Crystal & Symmetry & Case & Method & Remark & Result & measured \\
\hline
SrNaIn2 & Fm-3m & -0.8% uniaxial strain along [110] & PET-OMat-S (machine-learned potential) & - & atomic volume 30.2 Å3/atom & - \\
GeSb$_2$STe$_3$ & R3m & - & rev-vdW-DF2 & - & cell parameter a 4.189 Å; cell parameter along the c axis 39.91 Å; D$_{calc}$ 6.003 g/cc; mean distance to the closest neighbouring atom 2.899 Å & - \\
GeYSbSe$_4$ & I-4m2 & - & PET-OMat-S (machine-learned potential) & without LO-TO splitting & maximum zone-center phonon frequency (no LO-TO splitting) 173 cm^-1 & - \\
TaNb$_2$BiO$_{10}$ & Amm2 & on the lattice of TaNb2VO10 & HSE06 & - & theoretical band gap E$_g$ 3.29 eV & - \\
Ni$_2$GeSi & Pmn2$_1$ & +1.5% uniaxial strain along [001] & PBEsol & - & density of states within about 0.2 eV of the Fermi energy 0.308 states/eV per atom; E$_{strained}$ − E$_{unstrained}$ 0.928 meV per atom; stress along the uniaxial loading direction (positive for tension) 1.550 GPa & - \\
gamma-GaSe & R3m & - & PBEsol0 & - & theoretical band gap E$_g$ 2.06 eV & band gap 2.0 eV \\
MoWO$_5$ & I4mm & - & rev-vdW-DF2 & - & atomic volume 17.7 Å3/atom & - \\
LiAgAu2Br8 & P-1 & - & SevenNet-0+D3(BJ) (machine-learned potential) & - & K$_0$ 18 GPa & - \\
WMoTe$_4$ & C2/m & -1.6% uniaxial strain along [001] & rev-vdW-DF2 & - & E$_{strained}$ − E$_{unstrained}$ 2.609 meV per atom; stress along the uniaxial loading direction (positive for tension) -2.035 GPa & - \\
KLaSn$_2$O$_6$ & Amm2 & - & r2SCAN & - & effective mass of electrons 0.22 m0 & - \\
PtFe & Pm-3m & - & PET-OMat-S (machine-learned potential) & not the ground state; without LO-TO splitting & maximum zone-center phonon frequency (no LO-TO splitting) 175 cm^-1 & - \\
CaFCl & P4/nmm & on the lattice of SrFCl & r2SCAN+D3(BJ) & - & theoretical band gap E$_g$ 6.27 eV & - \\